First-principles data

According to r²SCAN, C15 LaOs2 has a density of states within about 0.2 eV of the Fermi level of 1.155 states/eV per atom.

According to G0W0+BSE, CaHF in Pmmn has a binding energy of the lowest direct exciton of 0.885 eV, a reflectance at 589 nm of 6.947 % and a refractive index at 589 nm of 1.716.

At the BEEF-vdW level, the lanthanum nickel aluminum silicide La2Ni4AlSi3 in P-4m2 shows a volume of 16.7 Å³ per atom.

At the PBEsol level, C2CuN3 in Pnma (remark: doubtful) shows a mean electron effective mass of 0.73 electron masses.

At the HSE06 level, C4CaO4 in I41/amd shows a lattice constant a of 6.937 Å, a lattice constant c of 10.24 Å, a density of 2.050 g/cm³ and a mean distance to the nearest neighbour of 1.367 Å. Measurements on C4CaO4 (I41/amd) find a = 6.878, c = 10.201 Å (SrADC type, tetragonal, 300 K, X-ray diffraction).

At the PBEsol level, Al3As2B3Sb4 in P3m1 shows a lowest optical phonon at the zone centre (negative if imaginary) of 31.65 cm⁻¹.

At the PET-MAD-S 1.6 (machine-learned potential) level, the zirconium tungsten titanium carbide Zr2WTi2C5 in R-3m (R-3m site ordering, fraction of unlike pairs = 25%) shows a volume of 11.3 Å³ per atom.

At the WC level, the mercury thallium lead bromide HgTl2PbBr4 in C2/m (biaxially strained by -1% in the (100) plane) shows a mean electron effective mass of 0.30 electron masses.